Within DFT-LDA, hexagonal ScNi5 [P6/mmm, no. 191] is found to have a magnetization M of 0.26 μB per atom.

tetragonal SrInTiO4 [I4mm, no. 107] (under 5 GPa pressure) was studied in DFT (PBEsol), where its volume per atom equals 12.7 Å³/atom.

Within DFT (PBEsol), monoclinic NiCu [C2/m, no. 12] is found to have a ΔE_f of 0.04 eV atom⁻¹.

Within DFT (PBEsol), cubic CsSnBr3 [Pm-3m] (+1% biaxial strain in the (110) plane) (remark: doubtful: the gap is so narrow that the bands may be inverted) is found to have an electron effective mass of 0.07 m_e.

hexagonal InGaSSe [P-6m2, no. 187] was studied in PET-OMAD-S+D3(BJ) (machine-learned potential), where its ΔE_f equals -0.53 eV atom⁻¹.

Within SevenNet-l3i5 (machine-learned potential), orthorhombic BaCu3O4 [Cmmm, no. 65] is found to have a volume per atom of 15.5 Å³/atom. Experimentally, BaCu3O4 (Cmmm) has a volume of 14.97 Å³/atom (diffraction).

calcite CaCO3 [R-3c, no. 167] was studied in r2SCAN meta-GGA, where its volume per atom equals 12.3 Å³/atom. As measured, it has a volume of 12.25 Å³/atom (diffraction).

Within DFT (PBEsol), cubic Ni2AuSn [Pm-3m, no. 221] is found to have a computed band gap E_g of 0.00 eV.

tetragonal Rb2TaNbO6 [P4/mmm, no. 123] (at the lattice parameters of K2TaNbO6) was studied in DFT (PBE), where its computed min. direct gap equals 1.966 eV.

Cd2V2O7 [C2/m] (-3.6% biaxial strain in the (001) plane) was studied in HSE06 hybrid DFT, where its computed min. direct gap equals 3.903 eV.

Within PBE+D3(BJ), rhombohedral Sb2SSeTe [R3m, no. 160] ((0001) in-plane biaxial strain of +0.75%) (remark: doubtful) is found to have a mean clamped-ion dielectric constant of 32.93 and a directionally averaged long-wavelength refractive index of 5.739.

trigonal W3MoSe5Te3 [P3m1, no. 156] was studied in rev-vdW-DF2, where its volume per atom equals 22.3 Å³/atom.